Calculated properties

Within evGW0 from r²SCAN, tetragonal CdKAs in No. 129 is found to have a lowest direct quasiparticle bandgap at the evGW₀ level of 1.00 eV.

Within evGW0 from r²SCAN, tetragonal Si$_2$BP in No. 122 is found to have a lowest direct quasiparticle bandgap at the evGW₀ level of 1.12 eV.

Within evGW0 from r²SCAN, alpha-tin tungstate is found to have a lowest direct quasiparticle bandgap at the evGW₀ level of 2.83 eV. Experimentally, SnWO4 (β, cubic, P213) has a band gap of 2.6 eV.

Within evGW0 from r²SCAN, monoclinic Al$_3$ScN$_4$ in No. 8 is found to have a lowest direct quasiparticle bandgap at the evGW₀ level of 5.76 eV.

double perovskite strontium yttrium tantalate was studied in evGW0 from r²SCAN, where its lowest direct quasiparticle bandgap at the evGW₀ level equals 6.48 eV. In the lab, it shows a band gap of 4.7 eV (powder, diffuse reflectance).

Within evGW0 from r²SCAN, MgGeP2 in I-42d is found to have a lowest direct quasiparticle bandgap at the evGW₀ level of 2.39 eV. In experiments on MgGeP2 (sphalerite, F-43m), the band gap is 2.0 eV.

Within evGW0 from r²SCAN, zinc-blende GaAs in F-43m is found to have a lowest direct quasiparticle bandgap at the evGW₀ level of 1.56 eV. Measurements on it find a band gap of 1.43 eV (zincblende).

cubic BiAuBa$_2$ in No. 225 was studied in evGW0 from r²SCAN, where its lowest direct quasiparticle bandgap at the evGW₀ level equals 1.42 eV.

rhombohedral ZnCd$_4$S$_5$ in No. 160 was studied in evGW0 from r²SCAN, where its lowest direct quasiparticle bandgap at the evGW₀ level equals 2.58 eV.